formula & symmetry & case & method & mean atomic volume [Å³/atom] & observed \\
\hline
GeHfO$_3$ & I4/m & P = 0.5 GPa & PET-MAD-S 1.6 (machine-learned potential) & 16.0 & - \\
GeSn & P6$_3$/mmc & - & r2SCAN & 24.1 & - \\
CaCl$_5$Ti & C2/c & - & PET-OMat-S (machine-learned potential) & 27.4 & - \\
rhombohedral antimony & - & +1.5% biaxial strain parallel to (0001) & WC & 30.8 & unstrained Sb (R-3m): volume 29.96 Å³/atom (4 K, diffraction) \\